Computed values

| crystal | symmetry | case | functional | remark | result | observed |
|---|---|---|---|---|---|---|
| Mn2SeTe | R3m | - | DFT-PBEsol | not the ground state | volume 27.0 Å³ per atom | - |
| tetragonal Sn3Si2Ge | I-4m2 | - | GFN1-xTB (tight binding) | - | elastic constant C44 26.39 GPa; highest zone-centre vibration of the computed cell 347.5 cm⁻¹; energy of mixing from SnGe and SnSi in the I-4m2 structure -23.04 meV/atom; Poisson's ratio (Hill average) 0.352; Vickers hardness (empirical estimate) 3.250 GPa; longitudinal speed of sound in a polycrystal 4.413 km/s | - |
| rock-salt PbSe | Fm-3m | (110) surface, 8.7 Å film | DFT (LDA) | - | calculated band gap 0.90 eV | bulk PbSe (NaCl type, Fm-3m): band gap = 0.26 eV (at L) |
| zinc-blende GaSb(110) surface | - | 4.3 Å film | DFT-PBE | - | ionization potential 4.61 eV | ionisation energy = 4.91 eV ((110) face) |
| cubic La3YN4 | Pm-3m | - | DFT-PBE | - | energy of formation -1.37 eV per atom | - |
| hexagonal NbP | P-6m2 | - | DFT-PBEsol | - | lattice constant a 3.291 Å; lattice constant c 3.320 Å | - |
| SnSi2CGe2 | P3m1 | Bi substituting for Ge (3-fold site), under -2% of biaxial strain in the (0001) plane (on the ordered crystal's own axes), 1 in 8 | HSEsol | doubtful | net spin moment of the cell 0.000 μB; largest spin moment on one atom 0.000 μB | - |
| monoclinic In3Ga3S2Se4 | Cm | - | PBEsol+D3(BJ) | doubtful: it includes the strain energy of another functional's geometry | energy of formation -0.51 eV per atom | - |
| ordered GaTe0.5Se0.5 | - | neutral selenium on the tellurium site in a sheet, 36-atom cell | DFT (LDA) | - | calculated widest gap near the Fermi level 1.274 eV; calculated gap between filled and empty levels 1.274 eV | - |
| tetragonal ordered MgSn0.5Si0.5N2 | I-4 | aluminum-on-tin substitution, 1 in 4 | DFT-HSE06 | doubtful | net spin moment of the cell 0.499 μB; largest spin moment on one atom 0.036 μB | - |
| orthorhombic ordered MoSi0.5Ge1.5 | Pmc21 | neutral vacant silicon site, 24-atom cell | vdW-DF | - | density of states within about 0.4 eV of the Fermi level 0.409 states/eV per atom | - |
| orthorhombic BiSbSe3 | Pnma | - | DFT-PBE | - | energy of formation -0.31 eV per atom | - |
| orthorhombic Ga2AlP3 | Imm2 | - | RPBE+D3 | - | calculated smallest direct gap 2.110 eV | - |
| tetragonal Na6SbPS8 | P-4 | - | DFT-PBE | - | density 2.466 g/cm³; mean distance to the nearest neighbour 2.480 Å; lattice constant a 7.124 Å; lattice constant c 7.259 Å; mean distance from P to its 4 nearest neighbours 2.073 Å; mean distance from Sb to its 4 nearest neighbours 2.359 Å | - |
| trigonal ordered Ge0.75Si0.25 | P3m1 | neutral vacant germanium site (site 6 of 6), 32-atom cell, Ge-rich | PET-MAD-S 1.6 (machine-learned potential) | - | defect formation energy 2.64 eV | - |
| tetragonal SnPb3O4 | I4mm | two-dimensional structure, 3 layers | r²SCAN+rVV10 | doubtful | electron affinity 1.93 eV | - |
| orthorhombic LiLa4CuO8 | Cmmm | neutral fluorine in an interstitial position, 28-atom cell, from the pure elements | DFT-r2SCAN | doubtful: it includes the strain energy of another functional's geometry | defect formation energy -0.87 eV | - |
| orthorhombic SiO2(010) surface | Pna21 | 7.1 Å film | DFT-PBE | - | ionization potential 7.97 eV | SiO2 (amorphous): ionisation energy = 9.4 eV |
| Hf4Co7Ge6 | Im-3m | neutral Hf vacancy, 34-atom cell | DFT-PBEsol | - | density of states within about 0.4 eV of the Fermi level 0.491 states/eV per atom | - |
| TaMoS4 | - | two-dimensional structure | DFT-PBEsol | - | work function 6.02 eV | - |
| monoclinic Li3PSe3S | Cm | - | PBE+D3(BJ) | - | energy of formation -0.82 eV per atom | - |
| orthorhombic InGaAlSb3 | Pmm2 | selenium-on-antimony substitution (site 4 of 6), 1 in 12 | DFT (LDA) | - | calculated gap between filled and empty levels 0.000 eV | - |
| β-Si3N4 | P63/m | C substituting for N (site 2 of 2), 1 in 16 | DFT (LDA) | doubtful: it includes the strain energy of another functional's geometry | substitution energy 4.36 eV | - |
| Hg4ZnTe5 | Cm | neutral Te vacancy (site 2 of 5), 30-atom cell, from the pure elements | DFT-PBEsol | - | defect formation energy 1.47 eV | - |